First-principles data

crystal	space group	system	functional	remark	result	experiment
TiMoN2	P-6	+1.6% equibiaxial strain in (0001)	DFT-LDA	-	average DOS within approximately ±0.4 eV of the Fermi level 0.316 states/eV per atom	-
InGa7P8	P3m1	+3% biaxial strain in the (0001) plane, other dimensions held	GGA-PBE	-	computed minimum direct band gap 0.724 eV	-
PdCu5Sn2	Pmm2	-	rSCAN	-	average DOS within approximately ±0.2 eV of the Fermi level 0.293 states/eV per atom	-
LiOH	P4/nmm	-	PET-MAD-S 1.6+D3(BJ) (machine-learned potential)	-	average volume per atom 8.2 Å3/atom	volume 9.08 Å³/atom (diffraction)
GeSnO4	Cmmm	uniaxial ε_[010] = +3%, ε⊥ = 0	HSE06@PBE	-	computed minimum direct band gap 2.517 eV	-
VSnSe4	-	atomically thin sheet, +2% in-plane uniaxial strain perpendicular to the shortest lattice vector, other dimensions fixed	PET-OMat-S (machine-learned potential)	-	ΔE vs. the undeformed cell 2.759 meV per atom; uniaxial stress (tension positive) 1.085 N/m	-
platinum	Fm-3m	-	GFN1-xTB (tight binding)	-	average volume per atom 17.3 Å3/atom	volume 15.08 Å³/atom (diffraction)
RuPd2NiGe2	P-4m2	+1% (001) biaxial strain, out-of-plane dimension fixed	GGA-PBEsol	-	mean NN distance 2.435 angstrom; minimum distance from Ru to its nearest neighbors 2.429 angstrom; d_max from Ru to its first coordination shell 2.596 angstrom	-
Co5Zn3Ge2	Cmcm	-	GGA-PBE	-	average volume per atom 13.2 Å3/atom	-
VPtS2Se2	P2/m	-	DFT-LDA	-	average DOS within approximately ±0.2 eV of the Fermi level 0.462 states/eV per atom; spin polarization P close to the Fermi level 69.18 %; largest single-site spin moment (m_max) 1.168 μB	-
Ta4GeAlC2	P-6m2	-	GGA-PBE	-	mass density 12.20 g cm⁻³; mean NN distance 2.343 angstrom; lattice parameter along the a axis 3.161 angstrom; unit-cell parameter c 13.33 angstrom; average of the 3 shortest interatomic distances from the Ta site 2.194 angstrom	-
TaSi4C5	P3m1	-	PET-OMat-S (machine-learned potential)	-	heat of formation -0.11 eV atom⁻¹	-
Cu2NbBiO6	R-3	-	GGA-PBE	-	average volume per atom 13.2 Å3/atom	-
SiGe	Pmma	-	GGA-PBE	-	minimum optical phonon frequency ω_min at the Γ point (imaginary modes negative) 98.79 cm^-1	-
Pb3Zn3TeS2Se3	P31m	-	PET-OMat-S (machine-learned potential)	-	minimum optical phonon frequency ω_min at the Γ point (imaginary modes negative) 25.79 cm^-1	-
In2AlGaSb3As	Amm2	-	r²SCAN	doubtful: the gap is so narrow that the bands may be inverted	effective mass of electrons 0.05 m0	-
magnesium silicon arsenide	R-3m	+1% equibiaxial strain in (0001)	rSCAN	-	average DOS within approximately ±0.2 eV of the Fermi level 0.401 states/eV per atom; mean Fermi velocity ⟨vF⟩ 6.083 10⁵ m/s; ΔE vs. the undeformed cell 2.142 meV per atom; average in-plane stress (tensile positive) 1.712 GPa	-
Na2CuSbO4	P-6m2	-	revPBE	-	heat of formation -0.92 eV atom⁻¹	-
CoNiSi2	P21	+3% uniaxial strain along [001]	r²SCAN	-	computed Eg 0.00 eV	-
Ca5ZnO6	Amm2	-	HSE	-	computed minimum direct band gap 3.896 eV	-
LiMn2S4	Fd-3m	-2.25% uniaxial strain along [110]	GGA-PBE	doubtful	average DOS within approximately ±0.4 eV of the Fermi level 0.481 states/eV per atom; spin polarization P close to the Fermi level -68.39 %	-
Ga2AlBN4	Pm	-	DFT-LDA	doubtful: it includes the strain energy of another functional's geometry	heat of formation -0.95 eV atom⁻¹	-
Au2HgSn	P-6m2	at p = 0.5 GPa	DFT-LDA	-	average volume per atom 21.6 Å3/atom	-
rock-salt PbSe	Fm-3m	-	r2SCAN+rVV10	-	average volume per atom 29.0 Å3/atom	volume 28.67 Å³/atom (298 K, diffraction)